HSE12s predicts that Mo3Ag in P2/m has a V/N of 16 Å^3/atom.
PET-MAD-S 1.6 (machine-learned potential) gives CuAgZnGeS4 in I-4 a V/N of 20 Å^3/atom.
HISS gives Nb<sub>3</sub>Mo<sub>2</sub>Co in #123 a V/N of 16 Å^3/atom.
HSE12s predicts that zincblende InN (biaxially strained by -4.5% in the (110) plane) has a V/N of 15 Å^3/atom. Experimentally, unstrained InN (P63mc) has a volume of 15.39 Å³/atom (diffraction).
r²SCAN predicts that CaY2Pt2Au in I4mm has a V/N of 22 Å^3/atom.
PBEsol gives NbRh3 in Pm-3m (+1.5% biaxial strain in the (110) plane) a V/N of 15 Å^3/atom. As measured, unstrained NbRh3 (Pm-3m) has a volume of 14.43 Å³/atom (diffraction).
r2SCAN+D3(BJ) gives Ti<sub>3</sub>S<sub>3</sub>Se<sub>2</sub>Te in #8 a V/N of 21 Å^3/atom.
r²SCAN predicts that Rh2O3(II)-type In<sub>2</sub>O<sub>3</sub> has a V/N of 12 Å^3/atom. Experiment gives In2O3 (R-3c) a volume of 12.61 Å³/atom (diffraction).
optB88-vdW predicts that Rh<sub>3</sub>AgGa<sub>2</sub> in #10 has a V/N of 15 Å^3/atom.
HSE12s predicts that In<sub>4</sub>GaN<sub>2</sub>Sb<sub>3</sub> in #160 has a V/N of 25 Å^3/atom.
PBEsol predicts that InGa<sub>5</sub>PSb<sub>5</sub> in #156 has a V/N of 28 Å^3/atom.
PBEsol gives InNbO<sub>4</sub> in #12 a V/N of 14 Å^3/atom. In the lab, InNbO4 (P2/c) shows a volume of 11.96 Å³/atom (diffraction).